DFT results

Formula; Symmetry; Case; Method; Remark; Cell volume per atom [Å^3/atom]; measured
BiSbSe3; Cc, #9; -; MACE-MPA-0 (machine-learned potential); -; 31.2; -
HgZnSiS4; I-4; -; PET-OMAD-S (machine-learned potential); -; 21.1; -
Pb2Si2CGe3; Pmm2, #25; -; MACE-MPA-0 (machine-learned potential); -; 22.8; -
Co2PdPtNi2; P3m1, #156; (2+2) SL; EAM (force field); -; 12.4; -
ordered Al0.5Ga0.5N; P3m1, #156; (4+4) SL; PET-MAD-S 1.6 (machine-learned potential); -; 10.9; -
In2Al2As2BiSb; Pmm2, #25; (1+1) SL; BLYP+D3(BJ); -; 29.5; -
RbAuTe; Pmma, #51; -; PET-OMat-S (machine-learned potential); doubtful: it relaxed to a cell whose proportions differ from the given one's by over 8%; 39.3; volume = 36.20 Å³/atom (diffraction)
Ti2MoWCN; Imm2, #44; (1+1) SL; DFT-PBE; -; 12.7; -
MnP-type PdGe; -; -; DFT-PBE; -; 16.5; volume = 15.75 Å³/atom (diffraction)
Cu2RhNiAl4; Pmm2, #25; -; PET-OMat-S (machine-learned potential); -; 13.0; -
Ba2ZrPbO6; P4/mmm, #123; (2+2) SL; DFT-PBEsol; -; 15.3; -
InGaAsP; Pm, #6; (2+2) SL; MACE-MPA-0 (machine-learned potential); -; 25.1; -
InGaAl2P4; P-4m2, #115; (3+3) SL; GFN1-xTB (tight binding); -; 22.7; -
Sn4S2SeTe; Pm, #6; -; DFT-PBEsol; -; 26.3; -
WTeO6; R-3; 1 + 1 superlattice; DFT-PBEsol; -; 12.3; -
Zr2CN; P-3m1, #164; (1+1) SL; TPSS; -; 12.6; -
Al3Ga3P2As4; Pmn21, #31; (2+2) SL; DFT-PBE; -; 22.7; -
WTiIr2; Pmm2, #25; -; PET-MAD-S 1.6 (machine-learned potential); -; 15.0; -
Zr2CSe MAX phase; P63/mmc; -; DFT-r2SCAN; -; 16.5; -
ordered Sn0.5Ge0.5Se2; P-3m1, #164; (1+1) SL; PBE+D3(BJ); -; 23.8; -
Al4SbAsBi2; P-4m2, #115; (3+3) SL; DFT-PBEsol; -; 28.8; -
ZrNbCN; Pmm2, #25; (2+2) SL; DFT-PBE; -; 11.8; -
HfCo2; Fd-3m, #227; -; DFT-PBEsol; -; 13.0; volume = 13.68 Å³/atom (diffraction)
Al3Ga3P2As2Sb2; Pc, #7; (2+2) SL; PET-MAD-S 1.6 (machine-learned potential); -; 23.9; -
RuCo4; C2/m; -; MACE-MPA-0 (machine-learned potential); -; 11.6; -
TiMoSe2S2; P-6m2, #187; (2+2) SL; rev-vdW-DF2; -; 19.6; -
HfNbCN; R3m, #160; (4+4) SL; DFT-r2SCAN; -; 11.5; -
B1 ZnS; -; -; PET-MAD-S 1.6 (machine-learned potential); -; 16.2; ZnS (16-layer polytype, P63mc): volume = 19.78 Å³/atom (diffraction)
Na6ZnAl2; C2/m, #12; -; DFT-PBE; -; 28.1; -
Fe4Sb2TeSe; P-6m2, #187; (2+2) SL; DFT-PBEsol; -; 16.3; -
chalcopyrite CuGaS2; I-42d; -; DFT-PBE; -; 19.2; volume = 18.72 Å³/atom (diffraction)
YNi2; Fd-3m, #227; -; PET-OMat-S (machine-learned potential); -; 15.3; volume = 15.36 Å³/atom (diffraction)